DFT results

1. SrRu2GeP (I4mm), Ca substituting for Sr, 20% Ca: BEEF-vdW density of states within about 0.4 eV of the Fermi level 0.477 states/eV per atom
2. Ni2AuIn (P4/mmm), Ag substituting for Au, 1 in 8: r2SCAN (remark: doubtful: the average over energy may be far from the value at the Fermi level itself, and can even change the other way) density of states within about 0.4 eV of the Fermi level 0.543 states/eV per atom
3. Ta3Cu2 (I4/mmm): optB86b-vdW density of states within about 0.4 eV of the Fermi level 0.564 states/eV per atom
4. InNbTa (I4mm, tetragonal), neutral In monovacancy, 27-atom cell: r²SCAN+SOC density of states within about 0.4 eV of the Fermi level 0.768 states/eV per atom
5. LaIrAl2 (R3m): r²SCAN+rVV10 density of states within about 0.4 eV of the Fermi level 0.636 states/eV per atom
6. Y3Zr2N4 (P-3m1), neutral Zr-on-Y antisite (6-fold site), 36-atom cell: r²SCAN+D3(BJ)-ATM density of states within about 0.4 eV of the Fermi level 0.370 states/eV per atom
7. ScHfGa6 (P4/mmm): rev-vdW-DF2 density of states within about 0.4 eV of the Fermi level 0.324 states/eV per atom
8. NbTa4Ti3C4 (P3m1, trigonal), W atom occupying a Nb lattice site, 1 in 4: HSE06 density of states within about 0.4 eV of the Fermi level 0.427 states/eV per atom
9. MnYGe (Pnma, orthorhombic), neutral Mn monovacancy, 24-atom cell: HSE06 density of states within about 0.4 eV of the Fermi level 0.431 states/eV per atom, spin polarisation near the Fermi level -12.47 %, net spin moment of the cell 3.726 μB, largest spin moment on one atom 4.249 μB
10. AlPdCaSi2 (I-4m2, tetragonal), neutral Pd monovacancy, 45-atom cell: r²SCAN+SOC density of states within about 0.4 eV of the Fermi level 0.207 states/eV per atom
11. Hf2SnSe4Te2 (P3m1), La substituting for Hf (next to 6 Se), 1 in 8: optB88-vdW density of states within about 0.4 eV of the Fermi level 0.259 states/eV per atom
12. ZrCu2Te3 (C2/m, monoclinic), Br atom occupying a Te lattice site (next to 2 Cu and 2 Zr), 1 in 12: r2SCAN density of states within about 0.4 eV of the Fermi level 0.245 states/eV per atom
13. RhTa5 (P4/mmm, tetragonal): TM density of states within about 0.4 eV of the Fermi level 0.828 states/eV per atom
14. NiAs-type titanium monosulphide, Pt atom occupying a Ti lattice site, 1 in 18: GFN1-xTB (tight binding) density of states within about 0.4 eV of the Fermi level 3.151 states/eV per atom
15. Fe2AlB2 (P4/mbm): HSE06 density of states within about 0.4 eV of the Fermi level 0.151 states/eV per atom, spin polarisation near the Fermi level -4.74 %, largest spin moment on one atom 1.773 μB; vs experiment: Fe2AlB2 (Cmmm): ordered moment 1.3 μB (for Fe, at 8 K, by neutron diffraction, on a powder)
16. ZnNi2Y (Pmma, orthorhombic): PBEsol density of states within about 0.4 eV of the Fermi level 0.701 states/eV per atom, shear modulus (Hill average) 50.29 GPa, Young's modulus (Hill average) 130.0 GPa, Poisson's ratio (Hill average) 0.292